| Crystal | Symmetry | Case | Functional | Remark | Result | experiment |
|---|---|---|---|---|---|---|
| cubic HfO2 | Fm-3m | - | GW (G0W0@PBE) | - | calculated band gap 5.31 eV | HfO2 (amorphous): band gap 5.7 eV (electron energy loss spectroscopy) |
| NiBrI | R3m, no. 160 | +3% biaxial strain in the (0001) plane | DFT-LDA | - | largest spin moment on one atom 1.224 μB | - |
| tetragonal perovskite KNbO3 | - | +1.6% uniaxial strain along [100] | GW (G0W0@LDA) | - | calculated smallest direct gap 3.654 eV | - |
| AlGa3O6 | R3, no. 146 | - | GGA-PBE | - | lattice constant a 5.001 Å; lattice constant c 13.51 Å; density 5.656 g/cm³; mean distance to the nearest neighbour 1.927 Å; shortest distance from O to its first shell of neighbours 1.897 Å; longest distance from O to its first shell of neighbours 2.128 Å | - |
| ScTaH2 | Pmmm, no. 47 | +1.5% biaxial strain in the (001) plane | DFT-LDA | - | density of states within about 0.2 eV of the Fermi level 0.425 states/eV per atom; mean Fermi velocity 3.410 10⁵ m/s | - |
| CuNbO3 | R3c | - | r2SCAN meta-GGA | - | formation energy -2.15 eV/atom | - |
| InGaN2 | P3m1 | +1.5% biaxial strain in the (0001) plane | MACE-MPA-0 (machine-learned potential) | - | energy relative to the unstrained cell 4.472 meV/atom; mean in-plane stress, positive in tension 3.399 GPa | - |
| Ir2RhCoAl4 | P4/mmm | - | SevenNet-l3i5 (machine-learned potential) | - | lowest optical phonon at the zone centre (negative if imaginary) 90.53 cm⁻¹ | - |
| cinnabar HgTe | - | +0.75% biaxial strain in the (0001) plane | PET-MAD-S 1.6 (machine-learned potential) | without LO-TO splitting | highest zone-center phonon frequency 181 cm-1 | HgTe (zinc blende, F-43m): highest zone-centre phonon 116 cm⁻¹ (film, 1.5 K, resonant Raman scattering) |
| B20 PtAl | P213 | - | GGA-PBE | without LO-TO splitting | highest zone-center phonon frequency 328 cm-1 | - |
| Ti2NbVN4 | C2/m | +1.6% biaxial strain in the (100) plane | GFN1-xTB (tight binding) | - | volume 8.4 Å³/atom | - |
| CaBe2Ge2-type SrPt2As2 | - | -1.6% biaxial strain in the (100) plane | PET-OMat-S (machine-learned potential) | - | energy relative to the unstrained cell 5.120 meV/atom; mean in-plane stress, positive in tension -2.578 GPa | - |